Calculated properties

At the Stillinger-Weber (force field) level, Zn6S3Se2Te (space group #156) (+1.5% biaxial strain in the (0001) plane, other dimensions held) (remark: without LO-TO splitting) shows a highest phonon wavenumber at q = 0 (without LO–TO splitting) of 433 1/cm. At the r2SCAN+D3(BJ)-ATM level, LiIrS2 (space group P-3m1) shows a formation energy from the elements of -1.0 eV per atom. At the r²SCAN level, MnPt2Ga (space group #225) shows a magnetic moment per atom of 1.1 μB/atom. According to PBEsol, IrF3 (iridium(III) fluoride) (space group #167) has a bulk modulus of 64 GPa. According to PET-MAD-S 1.6 (machine-learned potential), KBrF2 (space group #194) (remark: without LO-TO splitting) has a highest phonon wavenumber at q = 0 (without LO–TO splitting) of 490 1/cm. According to PBEsol, AgSnGaF6 (space group #149) has a mean atomic volume of 15 A^3/atom. According to r²SCAN, Co3PtSi8 (space group #221) has a formation energy from the elements of -0.4 eV per atom. According to PET-OMAD-S (machine-learned potential), Rh3Pt3Au2Zn4 (space group #139) has a Hill shear modulus of 52.80 GPa, a VRH-averaged elastic modulus E of 145.3 GPa, a frequency of the highest optical mode at Γ in the computed cell of 241.8 1/cm, a formation energy referenced to the P4/mmm phases of Pt3AuZn2 and Rh3AuZn2 of -10.52 meV per atom, a Poisson's ratio (Voigt–Reuss–Hill average) of 0.376 and a longitudinal sound velocity vl (polycrystalline) of 4.195 km s⁻¹. According to HSE06, TiNbSnC (space group P-6m2) has a calculated band gap of 0.0 eV. At the PET-MAD-S 1.6 (machine-learned potential) level, InCdGaF6 (space group #149) (+2.4% biaxial strain in the (0001) plane) shows an E_strain of 5.191 meV per atom and a half-trace of the in-plane stress tensor (compression negative) of 2.087 GPa. According to PET-MAD-S 1.6 (machine-learned potential), CaYPt2 (space group #38) (remark: without LO-TO splitting) has a highest phonon wavenumber at q = 0 (without LO–TO splitting) of 217 1/cm. According to PBEsol, Hf2GaN (space group #160) has a C13 of 105.3 GPa, a C33 of 280.3 GPa, a C44 of 112.2 GPa, an orientationally averaged unscreened plasma frequency of 4.217 eV, a basal-plane Drude plasma energy ħω_p of 4.631 eV and a Drude plasma energy ħω_p along the c axis of 3.233 eV. According to SevenNet-l3i5 (machine-learned potential), VFeCoZn (space group #216) has a bulk modulus of 238 GPa. According to r2SCANh, B1 sodium bromide (+2.25% shear strain between [110] and [001]) has a calculated band gap of 5.6 eV. Experiment gives unstrained NaBr (Fm-3m) a band gap of 7.7 eV (single crystal). At the PET-OMat-S (machine-learned potential) level, ZrPd2P2 (space group P-3m1) shows a formation energy from the elements of -0.8 eV per atom. According to PBEsol, GdVO4 (gadolinium orthovanadate) (space group #125) (-3% uniaxial strain along [110], other dimensions held) has a mean nearest-neighbor separation of 1.828 Å, a d_min(Gd–first shell) of 2.339 Å and a longest Gd–X distance (X = first-shell neighbor) of 2.373 Å. At the PBEsol level, CuAu2 (space group #12) shows a mean atomic volume of 15 A^3/atom. According to DD-PBE0, 2H-YCuO2 (space group P63/mmc) (+1% biaxial strain in the (0001) plane, other dimensions held) has a calculated minimum direct band gap of 4.484 eV. At the PET-OMat-S (machine-learned potential) level, LiNi2AsP (space group Cmcm) shows a formation energy from the elements of -0.5 eV per atom. According to PET-OMat-S (machine-learned potential), YScCuAg (space group #216) (remark: without LO-TO splitting) has a highest phonon wavenumber at q = 0 (without LO–TO splitting) of 180 1/cm. According to LDA, CaMn2O8 (space group #164) has a softest optical mode frequency at q = 0 (negative if unstable) of 63.83 1/cm. At the PBEsol level, Ga5AlN6 (space group #65) (+2% biaxial strain in the (001) plane) (remark: doubtful) shows a mean electronic dielectric constant ε∞ of 7.857 and a polarization-averaged long-wavelength refractive index of 2.803. At the rVV10 level, GeSbSe3 (space group R-3) (on the lattice of SiSbSe3) shows a softest optical mode frequency at q = 0 (negative if unstable) of 31.45 1/cm. At the PET-OMAD-S (machine-learned potential) level, TaMo (space group #227) shows a longitudinal sound velocity vl (polycrystalline) of 4.670 km s⁻¹, a polycrystalline transverse sound velocity of 2.136 km s⁻¹ and a θD from the mean sound velocity of 282.6 K. At the AM05 level, Sn3Si4C3 (space group #8) shows a mean atomic volume of 16 A^3/atom. At the PBEsol level, ordered Mg0.75Hg0.25O (space group #65) shows a CBM effective mass of 0.22 m₀. According to PBEsol, GaAl2BP4 (space group R3m) (+2.4% biaxial strain in the (0001) plane, other dimensions held) has a calculated minimum direct band gap of 0.780 eV. According to HSE06, Ti2WAl5 (space group #25) has a mean atomic volume of 16 A^3/atom. According to HSE06, AuAsTe4 (space group #12) has a softest optical mode frequency at q = 0 (negative if unstable) of -32.87 1/cm. According to AM05, Ba2LuFeO6 (space group Fm-3m) (remark: not the ground state; without LO-TO splitting) has a highest phonon wavenumber at q = 0 (without LO–TO splitting) of 704 1/cm. At the rVV10 level, N2S3O2 (space group C2/c) shows a softest optical mode frequency at q = 0 (negative if unstable) of 37.84 1/cm. At the r²SCAN level, CaFe2O4-type strontium indium oxide (-1% biaxial strain in the (010) plane) shows a mean atomic volume of 13 A^3/atom. Measurements on unstrained SrIn2O4 (Pnma) find a volume of 13.10 Å³/atom (diffraction).